Simulation summary

Compound & lab value & Method & Elastic modulus C$_{44}$ [GPa] & Poisson's ratio (Hill) & Longitudinal wave velocity of the polycrystalline aggregate [km/s] & Isotropic aggregate V$_{S}$ [km/s] & Θ$_{D}$ (elastic) [K] \\
\hline
face-centered cubic Au & C44 42.2 GPa (fcc), Poisson's ratio 0.44 (293 K), longitudinal speed of sound 3.25 km/s (polycrystal), transverse speed of sound 1200 m/s (293 K, hard-drawn), Debye temperature 164 K (calorimetric, low temperature) & PBE & 26.05 & 0.438 & 3.002 & 1.000 & 129.3 \\